Simulation summary

[HSE06] Ta7Ni (space group #229), +1.5% (110) biaxial strain: calculated E_gap = 0.0 eV
[r²SCAN+SOC] La3YAu4Ge4 (space group #12) (remark: doubtful: it includes the strain energy of another functional's geometry): formation enthalpy = -1.0 eV per atom
[optB88-vdW] carbon bisulfide (space group #60): V/N = 26 Å^3/atom
[PBEsol] vacancy-ordered double perovskite Rb2SeBr6, -1.2% uniaxial strain parallel to [111]: V/N = 32 Å^3/atom
[LDA] CuInSb (space group I4mm): calculated E_gap = 0.0 eV
[HSE06+D3] C8H26Al2N4 (space group #2), under 3 GPa: distance from hydrogen to the furthest atom in its first coordination sphere = 1.579 angstrom, volume change = -15.41 %
[mBEEF] Al7NSb6 (space group #119): hole effective mass (harmonic mean over directions) = 0.239 m_e
[PBEsol] PdGe2 (space group #64), +3% uniaxial strain parallel to [001]: density of electronic states g(E) within roughly 0.4 eV on either side of the Fermi level = 0.360 states/eV per atom, E_strained − E_unstrained = 6.073 meV per atom, longitudinal stress in uniaxial tension (+) or compression (−) = 3.590 GPa
[r2SCAN] zinc(II) sulfide (space group #186), +0.75% uniaxial strain parallel to [1-100]: V/N = 20 Å^3/atom [experimental value: unstrained ZnS (16-layer polytype, P63mc): volume = 19.78 Å³/atom (diffraction)]
[PET-MAD-S 1.6+D3(BJ) (machine-learned potential)] α′-digallium trisulfide (space group #9), shear strain of +1.12% between the [001] and [010] directions: E_strained − E_unstrained = 0.229 meV per atom, shear stress = 0.306 GPa
[HSE06] Cu3SbSe4 (space group Pc) (remark: doubtful: it includes the strain energy of another functional's geometry): formation enthalpy = -0.2 eV per atom [experimental value: Cu3SbSe4 (I-42m): formation enthalpy = -178.6 kJ/mol (powder, 298 K, EMF)]
[LDA] Cr2CdC (space group #160): density of electronic states g(E) within roughly 0.2 eV on either side of the Fermi level = 1.028 states/eV per atom, ⟨v_F⟩ = 2.059 10⁵ m/s, spin polarisation of the electronic states near the Fermi level = 4.38 %, max. atomic spin moment m_s = 0.412 μB
[revTPSS] BaScRhO6 (space group #149): net magnetization = 0.2 μ_B/atom
[PBEsol] Co11Si5 (space group #221) (remark: without LO-TO splitting): maximum zone-center phonon frequency (no LO-TO splitting) = 403 cm-1
[vdW-DF-C09] BaSrRh2O6 (space group P3m1), +3.6% biaxial strain in the (0001) plane, other dimensions held: density of electronic states g(E) within roughly 0.2 eV on either side of the Fermi level = 0.612 states/eV per atom
[LDA] Cs2RuI6 (space group #225), in the Rb2RuI6 lattice (remark: doubtful: the smearing may have much effect on the result): net magnetization = 0.2 μ_B/atom